Computed values

Calculations on the (11-20) surface plane of Ga2Fe3 (R-3m) (6.1 Å thin film) with PBEsol yield a magnetic moment per atom of 1.37 μ_B/atom.
Calculations on the (100) surface plane of CuAgCo2 (I4/mmm) (3.6 Å thin film) with vdW-DF yield a magnetic moment per atom of 0.91 μ_B/atom.
Calculations on L12-ordered PtFe3 with HSE06 yield a magnetic moment per atom of 2.42 μ_B/atom. Measurements on it find a saturation moment per atom of 2.15 μB.
Calculations on the (11-20) surface plane of VZr2C (P63/mmc) (6.4 Å thin film) with r²SCAN (remark: doubtful) yield a magnetic moment per atom of 0.26 μ_B/atom.
With SOGGA, we obtain for Co4Fe3Ni (P-4m2) a magnetic moment per atom of 1.82 μ_B/atom.
With PBEsol, we obtain for the (100) surface of HfMoO4 (Cmmm) (13.4 Å film) a magnetic moment per atom of 0.33 μ_B/atom.
With WC, we obtain for a (001)-oriented film of CeSbTe (roughly 9 Å in thickness, outermost Te sites occupied by S) a magnetic moment per atom of 0.23 μ_B/atom.
Calculations on NiPt3Co2 (P-3m1) with r²SCAN yield a magnetic moment per atom of 0.95 μ_B/atom.
With PBEsol, we obtain for the (100) surface plane of IrMnBaAs2 (I-4m2) (3.9 Å thin film) (remark: not the ground state) a magnetic moment per atom of 0.73 μ_B/atom.
With HSEsol, we obtain for SnPt2U2 (P4/mbm) a magnetic moment per atom of 0.87 μ_B/atom.
Calculations on the (001) surface of V2TiMoO8 (Immm) (9.8 Å film) with HSE06 yield a magnetic moment per atom of 0.33 μ_B/atom.
With PBEsol, we obtain for the (11-20) surface of Cr2ZnC (R-3m) (8.4 Å film) a magnetic moment per atom of 0.37 μ_B/atom.
With HSE06, we obtain for the (010) surface plane of Al5Co6Ta (Cmmm) (6.1 Å thin film) a magnetic moment per atom of 0.50 μ_B/atom.
With HSE06, we obtain for Ni3Co3Fe (P63/m) a magnetic moment per atom of 1.50 μ_B/atom.
Calculations on the (10-11) surface plane of CoAs2O6 (P-31m) (6.1 Å thin film) with r²SCAN+rVV10 (remark: not the ground state) yield a magnetic moment per atom of 0.33 μ_B/atom.
With r²SCAN+D3(BJ), we obtain for a free-standing 2D crystal of UNa2I6 (R-3) (1L) a magnetic moment per atom of 0.22 μ_B/atom.